GW (G0W0 from PBE) gives trigonal beryllium zinc sulfide (BeZnS2) (P3m1, #156) a calculated smallest direct gap of 4.609 eV.
DFT-PBE gives monoclinic Ru-Pt-Ni compound Ru2PtNi (P2/m, #10) (pressurized to 12 GPa) a density of states within about 0.2 eV of the Fermi level of 1.461 states/eV per atom and a mean Fermi velocity of 3.142 10⁵ m/s.
DFT-PBE gives monoclinic iron cobalt nickel boride (Fe2CoNiB4) (Pm, #6) (-2% (001) biaxial strain) a lattice constant a of 3.893 Å, a lattice constant b of 2.925 Å, a lattice constant c of 5.458 Å, a density of 7.283 g/cm³, a mean distance to the nearest neighbour of 1.939 Å and a shortest distance from Fe to its first shell of neighbours of 2.101 Å.
PET-OMAD-S (machine-learned potential) gives Mg3ZnO4 (P4/mmm) (-1.5% uniaxial strain along [001]) a volume of 9 Å³ per atom.
DFT-PBE gives orthorhombic tungsten molybdenum silicide (WMo2Si6) (C222, #21) (-1% (010) biaxial strain) a calculated band gap of 0.0 eV.
DFT-PBEsol gives Mg2HfSiO6 (R3) (remark: doubtful: it includes the strain energy of another functional's geometry) a formation energy of -3.0 eV per atom.
r2SCAN+rVV10 gives ε-molybdenum trioxide (uniaxial strain ε = -0.8% along [010]) a volume of 12 Å³ per atom. Experimentally, unstrained MoO3 (Pnma) has a volume of 12.68 Å³/atom (diffraction).
DFT-PBE gives triclinic magnesium zinc oxide (MgZnO2) (P-1, #2) a volume of 10 Å³ per atom.